First-principles data

Task: estimate the CHGNet 0.3.0 (machine-learned potential) result for TiSiC2 (P63mc, no. 186).
Answer: wavenumber of the lowest-lying optical phonon at the Brillouin zone centre (negative if imaginary) -53.44 cm-1

Q: What does GFN1-xTB (tight binding) give for Mo3ReS8 (P-6m2, no. 187) (-2.4% biaxial strain in the (0001) plane) (remark: doubtful: it relaxed to a cell whose proportions differ from the given one's by over 8%)?
A: The DOS within ~0.4 eV of EF is 0.232 states/eV per atom, the strain energy is 12.79 meV/atom and the average of the two in-plane principal stresses (tension taken as positive) is -4.913 GPa.

Q: What does PET-OMAD-S+D3(BJ) (machine-learned potential) give for InGaAl2Sb4 (P-4m2, no. 115) (-1% uniaxial strain along [110])?
A: The strain energy is 0.389 meV/atom and the uniaxial stress σ (positive in tension) is -0.425 GPa.

Task: estimate the PBEsol+U result for MgCdZnO3 (Cm, no. 8) (remark: doubtful).
Answer: hole conductivity effective mass (directional harmonic mean) 0.666 mₑ

Task: estimate the DFT-r2SCAN result for wurtzite aluminum phosphide (P63mc, no. 186).
Answer: VRH shear modulus G 50.13 GPa, modulus of elasticity (Hill average) 126.9 GPa, elastic tensor component C11 164.3 GPa, elastic tensor component C12 61.52 GPa and elastic tensor component C13 43.85 GPa

Task: estimate the DFT-PBEsol result for Pt4GeSi3 (P21, no. 4).
Answer: DOS within ~0.4 eV of EF 0.269 states/eV per atom

Q: What does SevenNet-0 (machine-learned potential) give for Ba2LiSbO4 (P4/mmm, no. 123) (remark: without LO-TO splitting)?
A: The highest-frequency Γ mode without LO–TO splitting is 569 cm-1.

Q: What does mBJ give for Mg2TiSiO6 (R3, no. 146) (remark: doubtful)?
A: The hole conductivity effective mass (directional harmonic mean) is 1.944 mₑ.

Q: What does DFT-PBE give for vanadium dioxide(R)?
A: The atomic volume is 10 Å^3/atom.
In experiments on it, the volume is 9.77 Å³/atom (diffraction).

Task: estimate the GW (G₀W₀@PBE) result for wurtzite gallium arsenide (P63mc, no. 186) (at 2 GPa).
Answer: calculated electronic band gap 1.1 eV
Experiment gives GaAs (phase not stated) at ambient pressure a band gap of 1.42 eV (298 K, direct, intrinsic).

Task: estimate the DFT-PBE result for a sheet of BAs.
Answer: electron affinity 4.2 eV

Task: estimate the SCAN result for YLuTa2O8 (P2, no. 3).
Answer: hole conductivity effective mass (directional harmonic mean) 1.810 mₑ